{"formula": "Pb₃SnTi₂O₉", "sg": "Cmmm", "xc": "revPBE", "volume [Å³/atom]": 13.4}
{"formula": "ordered PbS₀.₅Se₀.₅", "case": "ultrathin sheet, uniaxial ε = +2% along the shortest lattice translation", "xc": "PBEsol", "remark": "doubtful", "ionization potential [eV]": 4.38}
{"formula": "orthorhombic GeSe", "xc": "HSEsol", "computed band gap [eV]": 1.17, "measured": "band gap = 1.13 eV (single crystal, room-temperature absorption)"}
{"formula": "ordered Ga₀.₇₅Al₀.₂₅As", "sg": "Cm", "xc": "HSE06@PBE", "computed band gap [eV]": 1.51, "measured": "Ga0.75Al0.25As (alloy, F-43m): band gap = 1.81 eV (film, 300 K, direct, reflectivity)"}